Computed values

Calculations on CdMgSe2 (I-42d, No. 122) with GGA-PBEsol yield a crystal density of 4.506 g/cm³, a mean nearest-neighbour (NN) spacing of 2.585 Å, an a of 6.001 Å, a cell length c of 12.06 Å and a Se–neighbour distance averaged over the 4 closest atoms of 2.603 Å.
Calculations on Al2GaInO6 (R3, No. 146) with SevenNet-l3i5 (machine-learned potential) yield a second-order elastic constant C44 of 87.28 GPa, a maximum phonon frequency at Γ (simulation cell) of 681.1 cm⁻¹, a mixing energy relative to In3GaO6 and Al3GaO6 in the R3 structure of 37.70 meV per atom, a Poisson's ratio from the Hill-averaged bulk and shear moduli of 0.282, an isotropic aggregate V_P of 7.644 km/s and a polycrystalline transverse sound velocity of 4.214 km/s.
With GGA-PBEsol, we obtain for Al2In2S3Se (Pm, No. 6) a volume per atom of 22.2 A^3/atom.
In the lab, HgIn2Se4 (I-4) shows a band gap of 1.58 eV (experimental column of Table 2). Calculations on mercury indium selenide (C2, No. 5) with HSE06@PBE yield a calculated band gap E_g of 1.32 eV.
Calculations on Li4Mg2Ag8ZnCd (P2/m) with LDA (remark: doubtful: it includes the strain energy of another functional's geometry) yield a mixing energy relative to Li2MgAg4Cd and Li2MgAg4Zn in the R-3m structure of -0.058 meV per atom.
In experiments on Si (Fd-3m), the volume is 20.02 Å³/atom (diffraction). With GGA-PBE, we obtain for diamond cubic silicon a volume per atom of 20.5 A^3/atom.
Measurements on undoped ZrSiO4 (body-centred tetragonal, I41/amd) find a band gap of 6.5 eV (approximate). Calculations on a neutral O vacancy (site 2 of 4) in ZrSiO4 (Imm2) (36-atom cell) with r2SCANh yield a calculated maximum gap around the Fermi energy of 5.449 eV and a calculated HOMO-LUMO gap of 5.449 eV.
With LDA, we obtain for a sheet of CoPd5I2 (I4/mmm) (2 layers) an electron work function of 4.58 eV.